crystal & space group & system & theory & remark & result & lab value \\
\hline
MoSeTe & P-6m2, hexagonal & - & B3LYP & - & computed widest gap near the Fermi level 0.930 eV; computed gap between filled and empty levels 0.930 eV & - \\
Cs2BiSbO4 & C2, monoclinic & N dopant on an O site (N(O)) (next to 1 Sb), 25% N-doped & rSCAN & - & computed widest gap near the Fermi level 1.470 eV; computed gap between filled and empty levels 0.360 eV & - \\
Ga3PAs2 & P3m1, trigonal & neutral P antisite on the Ga site (P(Ga)) (site 3 of 6), 36 atoms/cell & TASK & - & computed widest gap near the Fermi level 0.760 eV; computed gap between filled and empty levels 0.381 eV & - \\
layered Li2MnO3 & C2/m & neutral Li vacancy (site 2 of 3), 36-atom cell & PBEsol & - & computed widest gap near the Fermi level 1.699 eV; computed gap between filled and empty levels 0.000 eV & undoped Li2MnO3 (C2/m): optical gap 2.03 eV (roughly, at an unstated temperature, from the optical absorption edge) \\
Sn9Se16Cl2 & R3m, rhombohedral & far configuration & PBE+D3 & - & computed widest gap near the Fermi level 0.582 eV; computed gap between filled and empty levels 0.000 eV & - \\
Ba3In2O5F2 & I4/mmm, tetragonal & - & vdW-DF-cx & - & computed widest gap near the Fermi level 1.846 eV; computed gap between filled and empty levels 1.846 eV & - \\
HfZrTi2O8 & P2, monoclinic & - & r2SCAN & - & computed widest gap near the Fermi level 3.488 eV; computed gap between filled and empty levels 3.488 eV & - \\
AlB2N3 & Cm, monoclinic & neutral missing N atom (v(N)) (next to 2 B), 30 atoms/cell & PBE0@PBE & doubtful & computed widest gap near the Fermi level 2.207 eV & - \\
GeSi2N4 & Imma, orthorhombic & - & LAK & - & computed widest gap near the Fermi level 2.815 eV; computed gap between filled and empty levels 2.815 eV & - \\
InGaAl2O6 & R3, rhombohedral & neutral Ga antisite on the Al site (Ga(Al)) (site 2 of 2), 40 atoms/cell & HSE06@PBE & - & computed widest gap near the Fermi level 4.744 eV; computed gap between filled and empty levels 4.744 eV & - \\
SnGeO4 & Cmmm, orthorhombic & - & r2SCAN & - & computed widest gap near the Fermi level 1.629 eV; computed gap between filled and empty levels 1.629 eV & - \\
rutile hafnium dioxide & - & - & HSE06@PBE & - & computed widest gap near the Fermi level 5.679 eV; computed gap between filled and empty levels 5.679 eV & HfO2 (phase not stated): band gap 5.68 eV (approximate value) \\